Calculations on TiNi4Cu [F-43m] (lattice fixed to that of ScNi4Cu) with HISS (remark: doubtful) yield a density of states within about 0.2 eV of the Fermi energy of 0.398 states/eV per atom.
Calculations on Sn3S4Se2 [C2/m] (uniaxially strained by -1.5% along [010]) with PET-MAD-S 1.6+D3(BJ) (machine-learned potential) (remark: without LO-TO splitting) yield a highest phonon wavenumber at q = 0 (without LO–TO splitting) of 335 cm-1.
With DFT-r2SCAN, we obtain for ordered Si0.5Sn0.5 [Pnnm] (remark: without LO-TO splitting) a highest phonon wavenumber at q = 0 (without LO–TO splitting) of 459 cm-1.
Calculations on MoNi2P2 [P-3m1] with DFT-HSE06 yield an E_f of -0.5 eV/atom.
With DFT-PBEsol, we obtain for L12 ScIr3 [Pm-3m] a density of states within about 0.2 eV of the Fermi energy of 1.025 states/eV per atom, a ⟨vF⟩ of 4.074 10⁵ m/s, a direction-averaged ωp of 6.650 eV and a ⟨ρλ⟩ (orientational average) of 5.947 10⁻¹⁶ Ω m².
With MS2, we obtain for BeZnS2 [R3m] (+1.6% biaxial strain in the (0001) plane) an energy relative to the unstrained structure of 4.307 meV/atom and a ⟨σ∥⟩ (tension positive) of 2.837 GPa.
Calculations on AgGaBr4 [C2] with DFT-PBEsol yield a maximum phonon frequency at Γ (simulation cell) of 273.2 cm-1.
With DFT-PBEsol, we obtain for AlBNAs [Pmm2] a lowest ω_opt(Γ) (< 0 if imaginary) of 185.4 cm-1.
Calculations on K3SbSe3 [R3m] with SevenNet-0 (machine-learned potential) yield a volume of 35 Å3/atom. Experimentally, K3SbSe3 (P213) has a volume of 33.51 Å³/atom (diffraction).
Calculations on ordered W1.5Mo1.5Pt [P-4m2] with DFT-PBEsol yield a volume of 15 Å3/atom.
Calculations on MgLa2TiO6 [C2/m] (+2.4% uniaxial strain along [001], other dimensions held) with DFT-r2SCAN yield a lowest ω_opt(Γ) (< 0 if imaginary) of 74.58 cm-1, a direction-averaged optical dielectric constant of 4.849 and a long-wavelength index of refraction (isotropic average) of 2.202.
With DFT-r2SCAN, we obtain for VPtAl2 [P4/mmm] a ρab (phonon-limited, 300 K) of 13.45 μΩ cm, a phonon-limited electrical resistivity ρc at 300 K of 18.25 μΩ cm, an e-ph coupling constant of 0.245 and an electron mean free path (EMFP) at 300 K of 8.588 nm.
With HISS, we obtain for CuCo2Al3 [P4/mmm] a lowest ω_opt(Γ) (< 0 if imaginary) of 134.2 cm-1.
With N12-SX, we obtain for In3GaSe2S2 [R3m] (biaxial ε∥ = +1%, (0001) plane) a theoretical energy gap of 1.4 eV.
With DFT-r2SCAN, we obtain for ZnAl2O4 spinel [Fd-3m] a volume of 9 Å3/atom. Experimentally, it has a volume of 9.44 Å³/atom (diffraction).
With DFT-PBEsol, we obtain for CdPb3Sn2S6 [Pm] a Voigt–Reuss–Hill shear modulus of 24.71 GPa, a Young's modulus E in the Hill approximation of 64.17 GPa, a maximum phonon frequency at Γ (simulation cell) of 243.1 cm-1, an enthalpy of mixing ΔH_mix from the Pmmn end members Pb2SnS3 and Cd2SnS3 of 12.20 meV/atom, a ν (Hill average) of 0.298 and a longitudinal wave velocity of the polycrystalline aggregate of 3.592 km/s.
With PET-OMAD-S (machine-learned potential), we obtain for ordered InP0.5As0.5 [P2_1/m] a θD^el of 236.4 K.
Calculations on Mg4Bi2AsPO12 [Amm2] with DFT-PBEsol yield a conduction-band effective mass of 0.78 m_e.
With DFT-r2SCAN, we obtain for Sr2In2Al2Te5Se3 [P1] a density of 4.748 g/cm^3, a mean nearest-neighbour (NN) spacing of 2.658 Å, a cell length a of 6.862 Å, a unit-cell parameter b of 8.219 Å, a c-axis lattice parameter of 8.271 Å and an avg. distance from Te to its 2 NNs of 2.720 Å.
Calculations on GaN (+4.5% shear, axes [11-20] and [1-100]) with DFT (LDA) yield a theoretical lowest direct bandgap of 1.970 eV. Experimentally, unstrained GaN (wurtzite, P63mc) has a band gap of 3.44 eV (300 K).
With DFT-HSE06, we obtain for GaAlB2P4 [Pm] a mean nearest-neighbour (NN) separation for phosphorus of 2.042 Å.
Calculations on Mg6AgSn [P4/mmm] with rMS-RPBEl (remark: doubtful) yield a density of states within about 0.2 eV of the Fermi energy of 0.354 states/eV per atom.
With rSCAN, we obtain for YRhPO [P4/nmm] a volume of 16 Å3/atom.
Calculations on LiZnNO4 [I-4] with DFT-PBEsol yield a volume of 10 Å3/atom.
Calculations on WTi3 [Cmmm] with DFT-r2SCAN (remark: without LO-TO splitting) yield a highest phonon wavenumber at q = 0 (without LO–TO splitting) of 188 cm-1.
With SevenNet-0 (machine-learned potential), we obtain for Ta5Pt [C2/m] (biaxial ε∥ = +1.5%, (100) plane) a lowest ω_opt(Γ) (< 0 if imaginary) of 47.71 cm-1.
Calculations on Zn2CdAl2Se6 [P1] with DFT-PBEsol yield a longitudinal wave velocity of the polycrystalline aggregate of 3.794 km/s, a transverse sound velocity vt of the polycrystalline aggregate of 2.084 km/s and a θD^el of 238.1 K.
With DFT-PBEsol, we obtain for MgGeN2O8 [C2/m] a lowest ω_opt(Γ) (< 0 if imaginary) of -368.8 cm-1, a direction-averaged optical dielectric constant of 4.073 and a long-wavelength index of refraction (isotropic average) of 2.018.
With DFT-PBEsol, we obtain for Cd6SeTe5 [P-4m2] an E_f of -0.4 eV/atom.
Calculations on SrTa2Si2C [P4/mmm] with rVV10 yield a volume of 18 Å3/atom.
With rev-vdW-DF2, we obtain for CdI2-type SiS2 (P = 3 GPa) a lowest ω_opt(Γ) (< 0 if imaginary) of 242.6 cm-1, an orientation-averaged phonon thermal conductivity at 300 K of 28.28 W/m-K, a lattice contribution to the thermal conductivity normal to the c axis at 300 K of 38.51 W/m-K, a c-axis component of the lattice thermal conductivity tensor at 300 K of 7.822 W/m-K and a Tr(κL)/3 at 300 K with zero isotopic mass variance of 28.81 W/m-K.
Calculations on RuIrAu2 [I-4m2] with DFT-HSE06 yield a theoretical energy gap of 0.0 eV.